GGA-PBEsol gives ordered In0.75Ga0.25As (P-4m2, no. 115) (biaxially strained by +1.5% in the (110) plane, cell otherwise fixed) a calculated electronic band gap of 0.00 eV. When unstrained In0.75Ga0.25As (alloy, F-43m) is measured, the band gap is 0.57 eV (13 K, photoluminescence).
vdW-DF3-opt1 predicts that Ca2 Ga1 In1 N2 (P4mm, no. 99) (at 3 GPa) has a mean atomic volume of 16.1 Å³/atom.
rev-vdW-DF2 gives Ag2 Ge1 Hg1 Te4 (I-42m, no. 121) (under biaxial strain of +1% in the (100) plane) a calculated electronic band gap of 0.00 eV.
GGA-PBEsol predicts that Cd3 Mg1 S3 Se1 (Cm, no. 8) (remark: doubtful) has a low-frequency dielectric constant of 9.1.
r²SCAN predicts that Zn5SSe2Te2 (R3m) has a me* of 0.14 m_0.
r²SCAN gives IrAg2CuAl4 (P3m1) (-1.6% uniaxial strain along [11-20]) (remark: without LO-TO splitting) an ω_max(Γ) of 389 cm⁻¹.
r2SCAN+SOC predicts that Ca2AuGa3 (Cm) has a DOS within ~0.2 eV of EF of 0.395 states/eV per atom.
r2SCAN+rVV10 gives YCo2Ni2Sn (Cmmm) a DOS within ~0.4 eV of EF of 0.776 states/eV per atom, a spin polarisation of the electronic states near the Fermi level of -32.27 %, a largest on-site spin moment of 1.806 μB and a ΔH_mix relative to YNi4Sn (Cmmm) and YCo4Sn (Cmmm) of 61.62 meV atom⁻¹.
r²SCAN predicts that Al2 Ga1 In1 N5 Sc1 (Cm, no. 8) (remark: without LO-TO splitting) has an ω_max(Γ) of 743 cm⁻¹.
r²SCAN predicts that F6 Ge1 Li1 Rb1 (P312, no. 149) has a density of 3.341 g/cm³, an average distance from each atom to its closest neighbor of 1.940 Å, a cell length a of 5.132 Å, a lattice constant c of 6.080 Å and an average distance from the Rb site to its 6 nearest neighbors of 2.786 Å.
GGA-PBEsol gives Ti2HfMoC4 (P2/m) a heat of formation of -0.72 eV/atom.
HSE gives Al2 Ru1 Y1 (Cmcm, no. 63) (in the YCoAl2 lattice) a DOS within ~0.2 eV of EF of 0.530 states/eV per atom.
r²SCAN predicts that In1 Pt1 Rh2 (I4/mmm, no. 139) has a phonon-limited basal-plane resistivity at 300 K of 55.33 μΩ-cm, a phonon-limited resistivity along the c axis at 300 K of 66.91 μΩ-cm, an e-ph coupling constant of 0.885 and an electron mean free path λ (300 K) of 2.412 nm.
rev-vdW-DF2 gives ordered HgS0.4Se0.6 (R3m, no. 160) a mean atomic volume of 29.1 Å³/atom.
r²SCAN gives rhodium metal (P6_3/mmc, no. 194) (under biaxial strain of +2% in the (0001) plane) a cell length a of 2.742 Å, a lattice constant c of 8.667 Å, a density of 12.12 g/cm³, an average distance from each atom to its closest neighbor of 2.683 Å, a shortest center-to-vertex distance in the Rh coordination polyhedron of 2.683 Å and a d_max from Rh to its first coordination shell of 2.742 Å. As measured, unstrained Rh (fcc, Fm-3m) has a density of 12.39 g/cm³ (293 K).
r²SCAN predicts that RuO2 (P42/mnm) (+3.38% shear strain between [100] and [001]) has a DOS within ~0.2 eV of EF of 0.507 states/eV per atom, a direction-averaged Drude plasma frequency of 3.420 eV, a directionally averaged resistivity–mean free path product of 13.80 10⁻¹⁶ Ω m², an energy relative to the unstrained structure of 4.534 meV atom⁻¹ and a shear stress τ of 4.138 GPa. In the lab, unstrained RuO2 (P42/mnm) shows a plasma energy of 5.22 eV (Drude term of Drude-Lorentz fit, bulk).
r²SCAN gives S3 Se2 Te1 Zn6 (C2, no. 5) a me* of 0.16 m_0.
optB88-vdW+U gives MgFeO4 (Pnc2) (on the lattice of MgRuO4) a DOS within ~0.4 eV of EF of 0.328 states/eV per atom, a spin polarisation of the electronic states near the Fermi level of 64.60 % and a largest on-site spin moment of 2.696 μB.
HISS+SOC gives Mg2 O4 Zr1 (Imma, no. 74) a calculated minimum vertical band gap of 6.382 eV.
r2SCAN+D3(BJ) gives Mo1 S4 Ti1 (R3m, no. 160) (uniaxial [1-100] strain of -2.4%, laterally clamped) a DOS within ~0.2 eV of EF of 0.229 states/eV per atom, an energy relative to the unstrained structure of 6.637 meV atom⁻¹ and a uniaxial stress (+ tensile, − compressive) of -4.988 GPa.
HSE predicts that BaPdInAl (R3m) has a mean atomic volume of 27.4 Å³/atom.
HSE gives Ir3 V1 (Pm-3m, no. 221) (under uniaxial strain of -1.5% in the [001] direction) (remark: without LO-TO splitting) an ω_max(Γ) of 203 cm⁻¹.
r²SCAN predicts that Al2 Ga1 N3 (P4/nmm, no. 129) (under biaxial strain of +2.4% in the (110) plane) has a mean atomic volume of 8.9 Å³/atom.
PET-OMAD-S (machine-learned potential) predicts that As3 Cu2 P1 Y2 Zn2 (Cm, no. 8) (under biaxial strain of +1% in the (001) plane) has an energy relative to the unstrained structure of 1.119 meV atom⁻¹ and a mean in-plane stress (negative in compression) of 1.008 GPa.